- beta-PdCu: DFT-LDA volume per atom 12.6 Å³/atom [measured: volume 13.34 Å³/atom (diffraction)]
- strontium titanate (SrTiO$_{3}$) [No. 160]: DFT (PBEsol) volume per atom 11.8 Å³/atom [measured: SrTiO3 (Pm-3m): volume 11.91 Å³/atom (diffraction)]
- Ru$_{4}$GeSn [No. 187]: DFT (PBEsol) volume per atom 14.7 Å³/atom
- ZnCNi3 [Pm-3m]: DFT-LDA volume per atom 10.0 Å³/atom
- pyrochlore Lu2Zr2O7 [Fd-3m]: r2SCAN meta-GGA volume per atom 12.8 Å³/atom
- Pd3TeSe5 [P3m1]: r²SCAN+rVV10 volume per atom 20.6 Å³/atom
- In2GaAl2P5 [R3m], +2.4% uniaxial strain along [1-100]: DFT (PBEsol) volume per atom 22.5 Å³/atom
- PbBi [No. 123]: DFT (PBE) volume per atom 32.1 Å³/atom